Computed values

- KPZn (#187): MS1 atomic volume 24.6 Å3/atom; vs measured: KPZn (P63/mmc): volume = 24.48 Å³/atom (diffraction)
- HgZn2SeTe2 (P2): HISS atomic volume 25.6 Å3/atom
- CdCu₂S₃SnTe (#8): PBEsol atomic volume 22.6 Å3/atom
- ordered ZnSnSb₁.₅P₀.₅ (#5): HSE06 atomic volume 29.2 Å3/atom
- Mg2HfZr7Zn2 (I4mm), +1% uniaxial strain along [001]: r²SCAN atomic volume 21.8 Å3/atom
- half-Heusler HfIrSb: PET-OMAD-S (machine-learned potential) atomic volume 20.6 Å3/atom
- NiAlSn (F-43m): PET-OMat-S (machine-learned potential) atomic volume 17.5 Å3/atom
- Si-III, uniaxial strain ∥ [111]: +1.2%: PET-MAD-S 1.6 (machine-learned potential) atomic volume 18.5 Å3/atom; vs measured: unstrained Si (Ia-3): volume = 18.26 Å³/atom (diffraction)